Calculated properties

Q: What does r²SCAN give for CaBiF7 (Pmmn, #59)?
A: The cell volume per atom is 16.1 Å³ per atom.

Task: estimate the r²SCAN+U result for K3CoO2 (P42/mnm).
Answer: cell volume per atom 21.4 Å³ per atom

Q: What does r²SCAN give for LiVCrH6 (F-43m, #216)?
A: The cell volume per atom is 6.0 Å³ per atom.

Task: estimate the GGA-PBE result for ScTiSi (P4/nmm, #129).
Answer: cell volume per atom 18.2 Å³ per atom

Q: What does GGA-PBE give for Np2SnO2 (I4/mmm, #139)?
A: The cell volume per atom is 19.4 Å³ per atom.

Task: estimate the r²SCAN result for HfCo6Be6 (C2/m, #12).
Answer: cell volume per atom 10.1 Å³ per atom

Q: What does r²SCAN give for ThZr2O6 (Pmmn, #59)?
A: The cell volume per atom is 12.4 Å³ per atom.

Task: estimate the r²SCAN+U result for K2Ag2Cr3O11 (P1) (no spin).
Answer: cell volume per atom 16.4 Å³ per atom

Q: What does GGA-PBE give for CrSbO4 (Cmmm)?
A: The cell volume per atom is 11.1 Å³ per atom.

Task: estimate the rev-vdW-DF2 result for CdXe2Br2 (P-3m1).
Answer: cell volume per atom 39.1 Å³ per atom

Task: estimate the r²SCAN+D4 result for NbBr2Cl2 (Immm, #71).
Answer: cell volume per atom 27.4 Å³ per atom

Task: estimate the GGA-PBE result for IrSnBi3Br2 (C2/m, #12).
Answer: cell volume per atom 35.6 Å³ per atom

Task: estimate the HSE result for BiSnO2I (Cmcm).
Answer: cell volume per atom 21.6 Å³ per atom

Q: What does r²SCAN give for Ca2Ir3Al (P63/mmc, #194)?
A: The cell volume per atom is 17.7 Å³ per atom.

In experiments on RbMnBr3 (P63/mmc), the volume is 31.43 Å³/atom (diffraction).
Q: What does r²SCAN+U give for RbMnBr3 (P63/mmc, #194)?
A: The cell volume per atom is 32.1 Å³ per atom.

Task: estimate the r²SCAN result for Na2W3O10 (I4/mmm, #139).
Answer: cell volume per atom 12.2 Å³ per atom

Task: estimate the r²SCAN+U result for Ba2Fe2O5 (R-3m, #166).
Answer: cell volume per atom 16.7 Å³ per atom

Q: What does r²SCAN+U give for CdFeF4 (P2/c, #13)?
A: The cell volume per atom is 12.5 Å³ per atom.

As measured, Na3ScBr6 (P-31c) has a volume of 29.78 Å³/atom (diffraction).
Q: What does r²SCAN+rVV10 give for Na3ScBr6 (Fm-3m)?
A: The cell volume per atom is 31.3 Å³ per atom.

Task: estimate the r²SCAN result for YBeC (P63/mmc, #194).
Answer: cell volume per atom 12.2 Å³ per atom

Task: estimate the r²SCAN result for Li2BeOF2 (R3m, #160).
Answer: cell volume per atom 7.5 Å³ per atom

As measured, Ba3(PO4)2 (R-3m) has a volume of 14.54 Å³/atom (diffraction).
Task: estimate the r²SCAN+rVV10 result for palmierite-type Ba3(PO4)2.
Answer: cell volume per atom 14.5 Å³ per atom

Task: estimate the GGA-PBE result for Ti2SbTe2 (R-3m, #166).
Answer: cell volume per atom 26.0 Å³ per atom

Q: What does r²SCAN give for Yb2NiGa (Amm2, #38)?
A: The cell volume per atom is 22.0 Å³ per atom.

Task: estimate the r²SCAN result for NaLiSiF6 (P321, #150).
Answer: cell volume per atom 11.1 Å³ per atom

Task: estimate the GGA-PBE result for Mg5Ni3Sb (C222).
Answer: cell volume per atom 18.1 Å³ per atom

Measurements on HfO2 (P21/c) find a volume of 11.53 Å³/atom (diffraction).
Task: estimate the r²SCAN result for monoclinic HfO2 (P21/c).
Answer: cell volume per atom 11.5 Å³ per atom

In the lab, SiC (R3m) shows a volume of 10.35 Å³/atom (diffraction).
Q: What does r²SCAN give for SiC (Cmc21)?
A: The cell volume per atom is 10.7 Å³ per atom.

Task: estimate the r²SCAN+rVV10 result for SrEuAs2 (P-62m, #189).
Answer: cell volume per atom 29.2 Å³ per atom

Task: estimate the GGA-PBE result for ZrIrGa (Pnma).
Answer: cell volume per atom 17.5 Å³ per atom

Q: What does r²SCAN give for ScIr2Sn2 (P-3m1, #164)?
A: The cell volume per atom is 19.4 Å³ per atom.

Task: estimate the r²SCAN+rVV10 result for CsKP2S6 (C2, #5).
Answer: cell volume per atom 27.1 Å³ per atom